Computed values

Li-In compound Li₃In₂ in R3̄m, under +1.5% shear between [11̄00] and [0001]
functional: DFT-PBEsol
DOS within ~0.2 eV of EF: 0.209 states/eV per atom
Drude ħω_p (rms average over x, y and z): 5.492 eV
product of resistivity and electron mean free path, averaged over directions: 16.36 10⁻¹⁶ Ω m²
energy relative to the unstrained structure: 0.266 meV atom⁻¹
τ_shear: 0.301 GPa

La₄PTe₃ in Pm3̄m
functional: optB88-vdW
atomic volume: 32.9 Å3/atom

zirconium nitride chloride in R3̄m
functional: PBE+D3(BJ)
atomic volume: 17.2 Å3/atom
measured: volume = 17.29 Å³/atom (diffraction)

sphalerite (zinc sulfide), under biaxial strain of +2.4% in the (001) plane
functional: DFT-PBEsol
electron band mass: 0.16 m₀
measured: unstrained ZnS (cubic, F-43m): electron mass = 0.34 m_e

lithium thallium germanide LiTlGe in F4̄3m
functional: DFT-PBEsol
E_form: -0.10 eV/atom

zinc-blende CdS in F-43m, at 2 GPa
functional: DFT-PBEsol
a: 5.775 Å
calculated density: 4.983 g/cm³
average nearest-neighbour interatomic distance: 2.501 Å
minimum first-shell coordination distance d_min of Cd: 2.501 Å
d_max from Cd to its first coordination shell: 2.501 Å
dilatation ΔV/V: -2.953 %
measured: CdS (cubic, F-43m) at ambient pressure: density = 4.82 g/cm³; CdS (zincblende, F-43m) at ambient pressure: a = 5.833 Å

AlBGa₂N₄ in P4̄2m
functional: PET-OMat-S (machine-learned potential)
atomic volume: 9.8 Å3/atom

GeSiSn₂ in P4̄m2, under biaxial strain of +2.4% in the (001) plane
functional: SevenNet-l3i5 (machine-learned potential)
energy relative to the unstrained structure: 7.556 meV atom⁻¹
mean in-plane stress σ∥ (positive = tensile): 1.760 GPa

Rh in Fm-3m
functional: DFT (LDA)
atomic volume: 13.3 Å3/atom
measured: volume = 13.75 Å³/atom (diffraction)

potassium antimonide in P6₃/mmc
functional: DFT-PBEsol
bulk modulus B0: 13 GPa

zirconium vanadium carbide ZrVC₂ in P4/mmm
functional: DFT-PBEsol
DOS within ~0.2 eV of EF: 0.467 states/eV per atom
mean Fermi velocity ⟨vF⟩: 4.065 10⁵ m/s
G_Hill: 181.8 GPa
polycrystalline Young's modulus (Hill): 442.0 GPa
single-crystal elastic constant C11: 489.4 GPa
single-crystal elastic constant C12: 169.6 GPa

macedonite (lead titanate), 20 GPa
functional: DFT-PBEsol
remark: doubtful
computed smallest valence-to-conduction band gap at the same k-point: 1.424 eV

Rh-Ir-Al compound RhIrAl₂ in P4/mmm
functional: DFT-PBEsol
DOS within ~0.2 eV of EF: 0.283 states/eV per atom
mean Fermi velocity ⟨vF⟩: 4.519 10⁵ m/s
G_Hill: 105.9 GPa
polycrystalline Young's modulus (Hill): 275.5 GPa
single-crystal elastic constant C11: 338.2 GPa
single-crystal elastic constant C12: 173.0 GPa

Heusler Cu₂InSc
functional: DFT (LDA)
bulk modulus B0: 123 GPa

scandium monoselenide in P6₃/mmc
functional: PET-OMAD-S (machine-learned potential)
atomic volume: 19.9 Å3/atom
measured: ScSe (Fm-3m): volume = 20.09 Å³/atom (diffraction)

Al₂PSb in P3m1, 2 GPa
functional: DFT-PBEsol
frequency of the lowest Γ-point optical mode (negative values denote imaginary frequencies): 57.81 cm⁻¹